DFT results

Task: estimate the PBEsol+DMFT result for ZrVMo₂N₄ (zirconium vanadium molybdenum nitride) in P2/m, monoclinic (ordering with P2/m symmetry, 22% of pairs unlike).
Answer: largest lasting moment of a d shell in the paramagnet 0.413 μB, largest instantaneous moment of a d shell 1.788 μB and mass enhancement of the quasiparticles 1.353

Task: estimate the GGA-PBEsol result for Sc₂FeZn₄Ge₂ (scandium iron zinc germanide) in I4/mmm, tetragonal.
Answer: density of states within about 0.2 eV of the Fermi level 0.444 states/eV per atom, spin polarisation near the Fermi level -22.00 %, shear modulus (Hill average) 49.68 GPa, Young's modulus (Hill average) 127.1 GPa, elastic constant C11 153.9 GPa and elastic constant C12 60.15 GPa

Task: estimate the GGA-PBEsol result for NbMnAl intermetallic in P6₃/mmc, hexagonal (fixed NbMnGa cell).
Answer: net moment 0.65 μB per atom

Q: What does PET-OMat-S (machine-learned potential) give for Ta₅Re₃ intermetallic in P4/mmm, tetragonal (remark: without LO-TO splitting)?
A: The top optical phonon is 205 cm⁻¹.

Task: estimate the GFN1-xTB (tight binding) result for GaAl₃P₄ (gallium aluminum phosphide) in Pmm2, orthorhombic (+1.5% (100) biaxial strain).
Answer: volume 22.1 Å³ per atom

Task: estimate the MACE-MPA-0 (machine-learned potential) result for Sc₂GeSe₄ in C2/m, monoclinic.
Answer: bulk modulus 47 GPa

Q: What does PBEsol+DMFT give for Pd3Sn in Fm-3m?
A: The largest lasting moment of a d shell in the paramagnet is 0.016 μB, the largest instantaneous moment of a d shell is 0.673 μB and the mass enhancement of the quasiparticles is 1.030.

Q: What does SevenNet-0 (machine-learned potential) give for Hf₄Si₂CO in P3̄m1, trigonal (remark: doubtful: it relaxed to a cell whose proportions differ from the given one's by over 8%)?
A: The volume is 15.3 Å³ per atom.

Task: estimate the r²SCAN result for PbPd₆Bi intermetallic in Cmmm, orthorhombic (ordered Cmmm structure).
Answer: volume 17.0 Å³ per atom

Q: What does PET-OMat-S (machine-learned potential) give for B2 NpAs?
A: The shear modulus (Hill average) is 13.46 GPa, the Young's modulus (Hill average) is 38.41 GPa, the Poisson's ratio (Hill average) is 0.427, the longitudinal speed of sound in a polycrystal is 2.952 km/s, the transverse speed of sound in a polycrystal is 1.056 km/s and the elastic Debye temperature is 128.6 K.

Task: estimate the HSE result for AlGa₃N₂As₂ in P3m1, trigonal.
Answer: theoretical band gap 0.00 eV

Task: estimate the r2SCAN+rVV10 result for monoclinic NiNaO₂ (+1.5% (001) biaxial strain).
Answer: largest spin moment on one atom 0.860 μB
Experimentally, unstrained NiNaO2 (monoclinic Jahn-Teller distorted layered structure, C2/m) has an ordered moment of 1 μB (powder, for Ni, neutron diffraction).